Zr₂WTi₂C₅ (#160) by revTPSS => theoretical E_gap 0.00 eV
As₄Te₅ (#11), at a pressure of 1.5 GPa by HSE06+D3 => a 7.750 Å, b 8.470 Å, lattice parameter c 8.493 Å, ρ 5.704 g/cc, average distance from each atom to its closest neighbor 2.564 Å, smallest first-neighbour distance of arsenic 2.479 Å
NbWMoSe₆ (#8) by r2SCAN => density of states within about 0.2 eV of the Fermi energy 0.391 states/eV per atom
TiIrGe (#187) by HISS (remark: without LO-TO splitting) => ω_max(Γ) 271 cm-1
TaAg₅Zn₄ (#123) by r2SCAN+rVV10 => density of states within about 0.2 eV of the Fermi energy 0.350 states/eV per atom
Cr₂AuN (#59) by PET-OMat-S (machine-learned potential) (remark: not the ground state) => average volume per atom 12.1 Å³/atom
BaAgCuAs2 (P4/nmm) by PET-MAD-S 1.6 (machine-learned potential) => average volume per atom 21.3 Å³/atom
monoclinic ScOF (P21/c) by PET-OMat-S+D3(BJ) (machine-learned potential) => average volume per atom 11.6 Å³/atom [measured: volume 11.46 Å³/atom (diffraction)]
C9H8BrNO2 (P-1) by r2SCAN+D3(BJ) (remark: doubtful) => electron band mass 3.63 m_0
Be₂Zn₂STe₃ (#25) by HSE06 => largest Te–ligand distance in the first coordination shell 2.610 Å
Hf₃ZrSb₂As₂ (#164), +3% biaxial strain parallel to (101̄0) by r2SCAN (remark: doubtful: the average over energy may be far from the value at the Fermi level itself, and can even change the other way) => density of states within about 0.4 eV of the Fermi energy 0.282 states/eV per atom
Pt₂Ni (#63), at the lattice parameters of Ir₂Ni by BLYP => magnetization M 0.36 Bohr magnetons per atom